Si2GeO6 (space group C2) by rigid-ion Morse (force field) → volume 13.7 Å³/atom
hexagonal CdS (space group P63mc, no. 186), at p = 3 GPa by DFT (PBE) → volume 24.8 Å³/atom [experiment: CdS (F-43m) at ambient pressure: volume = 24.81 Å³/atom (diffraction)]
Sr2NbTiO6 (space group P4/mmm) by r2SCAN meta-GGA → volume 12.6 Å³/atom
tetragonal AlLaSi (space group I41md, no. 109), +2% isotropic strain within the (001) plane by PET-OMat-S (machine-learned potential) → volume 23.6 Å³/atom